Q: What does SevenNet-0 (machine-learned potential) give for CaGd2InS (P4/mmm) (remark: not the ground state; without LO-TO splitting)?
A: The highest phonon wavenumber at q = 0 (without LO–TO splitting) is 377 cm^-1.

Q: What does hybrid DFT (HSE06) give for Ti2TaVGe2 (P-4m2) (on the lattice of Ti2ZrVGe2) (remark: without LO-TO splitting)?
A: The highest phonon wavenumber at q = 0 (without LO–TO splitting) is 298 cm^-1.

Task: estimate the PET-OMAD-S (machine-learned potential) result for SnAu2Pd2 (No. 139) (remark: without LO-TO splitting).
Answer: highest phonon wavenumber at q = 0 (without LO–TO splitting) 166 cm^-1

Task: estimate the hybrid DFT (HSE06) result for B8 AlAs (biaxially strained by +1.2% in the (0001) plane) (remark: without LO-TO splitting).
Answer: highest phonon wavenumber at q = 0 (without LO–TO splitting) 417 cm^-1
In experiments on unstrained AlAs (zinc blende, F-43m), the highest zone-centre phonon is 363 cm⁻¹ (Raman).